compound & space group & functional & remark & result & expt. \\
\hline
tetragonal RhTi & - & GGA-PBE & - & volume per atom 15 Å^3/atom & volume = 14.95 Å³/atom (diffraction) \\
cryolite-type Na3ScCl6 & - & GGA-PBE & - & modulus of rigidity 10.1 GPa; Young's modulus E 26 GPa & - \\
rhombohedral PbLiF$_3$ & R3c & r2SCAN+rVV10 & - & volume per atom 12 Å^3/atom & - \\
monoclinic YTlBr$_4$ & P2/c & r2SCAN+rVV10 & - & heat of formation -1.7 eV/atom & - \\
cubic TaNa$_3$Te$_4$ & P$\bar{4}$3m & r²SCAN & - & density ρ 2.92 g cm⁻³; energy above the convex hull of competing phases 41 meV atom⁻¹; cohesive energy of the solid 3.29 eV/atom & - \\
CoFeF6 & P42nm & r2SCAN+U & - & net magnetic moment μ 0.1 μ_B/atom & - \\
tetragonal HeCoF$_3$ & I4$_1$/a & r2SCAN+U & - & heat of formation -1.7 eV/atom & - \\
trigonal Fe$_2$CaCl$_6$ & P$\bar{3}$1m & r²SCAN & the magnetic order is undecided & net magnetic moment μ 0.0 μ_B/atom & - \\
Pd6BeIn2 & P-62m & r²SCAN & - & volume per atom 15 Å^3/atom & - \\
tetragonal RhCaBaH$_5$ & P4/nmm & r²SCAN & - & net magnetic moment μ 0.0 μ_B/atom & - \\
MnRhO3 & C2 & r2SCAN+U & - & density ρ 6.52 g cm⁻³; energy above the convex hull of competing phases 35 meV atom⁻¹; N(E$_F$) 0.05 per eV per atom & - \\
NaAuCl2 & C2/m & HSE06+D3 & - & calculated band gap 4.4 eV & - \\